According to r²SCAN, Eu2Rh2Al8SiGe3 (I4mm) (at 8 GPa) has a density of states within about 0.4 eV of the Fermi energy of 0.435 states/eV per atom and a maximum local spin moment of 6.466 Bohr magnetons. At the GFN1-xTB (tight binding) level, 87R-silicon carbide ((0001) in-plane biaxial strain of +0.8%) (remark: doubtful: the result may have an error that comes from the set-up or the analysis) shows a hole effective mass (harmonic mean over directions) of 0.869 m₀. In experiments on unstrained SiC (α, P63mc), the hole mass is 1 m_e (weighted average). According to PBEsol, TaPd6Al (P4/mmm) (remark: without LO-TO splitting) has a highest optical phonon frequency at Γ of 239 cm^-1. At the rVV10 level, monoclinic C12Cl8N4Se2 (C2/m) shows a heat of formation of 0.23 eV atom⁻¹. At the HSE06 level, rhombohedral Sc2Bi2BaO7 (R32) shows a V/N of 20.5 A^3/atom. At the MACE-MPA-0+D3(BJ) (machine-learned potential) level, Er2CCl2 (P-3m1) (remark: without LO-TO splitting) shows a highest optical phonon frequency at Γ of 446 cm^-1. At the r²SCAN level, rhombohedral ordered Cd0.75Mg0.25Se (R3m) shows a compression modulus of 51 GPa. At the r²SCAN level, monoclinic Zn4S2SeTe (Pm) ((001) in-plane biaxial strain of -1.6%) shows a conduction-band effective mass of 0.19 m₀. According to PBEsol, cubic Pd3Np has a unit-cell edge length a of 4.076 Å, a density ρ of 13.64 g/cm^3 and an average distance from each atom to its closest neighbor of 2.882 Å. Experimentally, Pd3Np (Pm-3m) has a = 4.069 Å (diffraction). At the r²SCAN level, tetragonal AlZn2Au4 (I4/mmm) ((001) in-plane biaxial strain of +1.6%) shows a unit-cell edge length a of 6.104 Å, a c lattice constant of 6.440 Å, a density ρ of 13.09 g/cm^3, an average distance from each atom to its closest neighbor of 2.692 Å, a minimum first-shell distance around Zn of 2.692 Å and a distance from zinc to the furthest atom in its first coordination sphere of 2.692 Å. At the LDA level, monoclinic sodium hydrogen selenide (NaHSe) (P2_1/m) shows a compression modulus of 25 GPa. According to r²SCAN+rVV10, orthorhombic germane (GeH4) (P2_12_12_1) has a median of the optical transition energies of 8.730 eV. According to HSE06, orthorhombic Mo3WS6Se2 (Imm2) ([001], [100] shear strain component = +3.6%) has a calculated minimum direct band gap of 1.480 eV. At the r²SCAN level, cubic Re2V (Fd-3m) (remark: doubtful) shows a heat of formation of 0.11 eV atom⁻¹. At the r²SCAN level, Mn2Pd3Ag4Au2 (C2/m) (spins ferromagnetic) shows a unit-cell edge length a of 8.878 Å, a b-axis length of 4.021 Å, a c lattice constant of 10.43 Å, a density ρ of 11.67 g/cm^3, an average distance from each atom to its closest neighbor of 2.793 Å and a lattice parameter β (conventional cell) of 106.5 deg. According to EAM (force field), FePt9Cu2 (P4/mmm) has a V/N of 13.9 A^3/atom.